Simulation summary

Compound & Symmetry & System & Functional & Remark & Result & experimental value \\
\hline
Ga$_{2}$AlN$_{3}$ & P6$_{3}$mc & - & TPSS & doubtful: it includes the strain energy of another functional's geometry & energy per atom referenced to the P3m1-ordered phase with 17% unlike pairs 0.462 meV per atom & - \\
zinc-blende gallium arsenide & - & +3% biaxial strain in the (001) plane & bond-order (force field) & without LO-TO splitting & highest Γ-point phonon frequency 295 cm-1 & unstrained GaAs (F-43m): highest zone-centre phonon = 267.5 cm⁻¹ (zone-centre TO phonon) \\
rock-salt magnesium selenide & - & - & PBE & - & average volume per atom 20.8 Å³ per atom & - \\
zirconium disulfide & - & 2D form, +1.5% uniaxial strain along a shortest lattice vector & WC & - & electron affinity χ 5.32 eV & - \\
LaBi$_{2}$Pb & P4/mmm & - & BLYP & - & theoretical bandgap 0.00 eV & - \\
SiO2 & P1 & -1% biaxial strain in the (001) plane & PBEsol & - & average volume per atom 17.2 Å³ per atom & unstrained SiO2 (P1): volume = 14.74 Å³/atom (diffraction) \\
AsBrCu$_2$ & No. 156 & uniaxial [11-20] strain of +3%, laterally clamped & PBEsol & - & density of electronic states g(E) within roughly 0.2 eV on either side of the Fermi level 0.361 states/eV per atom; average Fermi velocity 5.024 10⁵ m/s; E$_{strained}$ − E$_{unstrained}$ 3.042 meV per atom; axial stress under uniaxial loading (tensile positive) 1.647 GPa & - \\
ZrCo6Ge3Si3 & P-6m2 & +2% biaxial strain in the (0001) plane & r2SCAN & - & E$_{strained}$ − E$_{unstrained}$ 10.34 meV per atom; average in-plane stress (tensile positive) 6.552 GPa & - \\